DFT results

r2SCAN+U gives MgFeC$_2$O$_6$ in R$\bar{3}$, rhombohedral a theoretical band gap of 3.35 eV.
r2SCAN meta-GGA gives AlCo$_6$Ge in P4/mmm, tetragonal a modulus of rigidity (G) of 96 GPa and a tensile modulus of 248 GPa.
r2SCAN meta-GGA predicts that a neutral O-site vacancy in TiAlCa$_2$O$_5$ in Ima2, orthorhombic has a vacancy-induced change in total magnetic moment of 0.06 μ_B.
r2SCAN meta-GGA predicts that a dilute Ge solute in TiNbC2 in R-3m has a solution energy of Ge of 3.40 eV, an E$_{sol}$(Ge) at the solubility limit of 3.40 eV and a misfit volume of Ge of 12.2 Å^3.
HSE06 hybrid DFT gives TiBi$_2$O$_5$ in Cmc2$_1$, orthorhombic a theoretical direct band gap of 3.92 eV.
r2SCAN meta-GGA predicts that the (11-24) surface of LiAgTiF6 in P-31c has a specific surface energy of 0.32 J/m².
r2SCAN meta-GGA predicts that Sc2Zr8O19 in P-4m2 has a ρ of 5.66 g/cm^3, a ΔE vs. competing phases of 77 meV/atom and an energy of cohesion of 7.39 eV per atom.
r2SCAN+rVV10 gives the (11-1) surface of RbCuTe3 in P-1 (remark: perhaps lowered by a distortion) a specific surface energy of 0.29 J/m².
r2SCAN meta-GGA predicts that Hf$_2$Ho$_2$O$_7$ pyrochlore has a ρ of 9.40 g/cm^3 and a ΔE vs. competing phases of 48 meV/atom.
r2SCAN+U predicts that PdNi$_8$Zn$_7$O$_{16}$ in R$\bar{3}$m, rhombohedral has a bulk elastic modulus of 201 GPa.
r2SCAN meta-GGA predicts that InV$_2$C in P6$_3$/mmc, hexagonal has a crystal elongation from the Wulff construction of 1.05, a flatness of the equilibrium crystal shape of 1, an area fraction of the dominant facet family in the Wulff shape of 43 %, a surface energy weighted by Wulff facet area fractions of 1.825 J/m², a nanoparticle formation energy (size 5 nm) of -0.242 eV per atom and a sphericity of the equilibrium crystal shape of 0.92.
r2SCAN+rVV10 gives Cr$_2$HgO$_4$ in Fd$\bar{3}$m, cubic an atomic volume of 11.6 Å³ per atom. Experimentally, Cr2HgO4 (Fd-3m) has a volume of 11.53 Å³/atom (293 K, diffraction).
HSE06 hybrid DFT predicts that defect chalcopyrite In$_2$HgTe$_4$ has a theoretical direct band gap of 1.30 eV and a theoretical fundamental gap including spin–orbit effects of 0.99 eV. When In2HgTe4 (I-4) is measured, the band gap is 0.86 eV (defect chalcopyrite, 298 K, structure assignment uncertain) and the band gap is 0.86 eV.
r2SCAN meta-GGA gives orthorhombic Ni$_2$Si (100) (non-spin-polarized) a vacuum work function of 4.83 eV. In experiments on Ni2Si (Pnma), the work function is 4.9 eV.
HSE06 hybrid DFT predicts that TlAg15Ga16Se24S8 in P1 has an atomic volume of 24.5 Å³ per atom.
a fit to the RPA's screening (on r2SCAN's bands) gives ilmenite-type MgGeO$_3$ in R$\bar{3}$, rhombohedral a range-separation parameter μ of 1.49 Å⁻¹.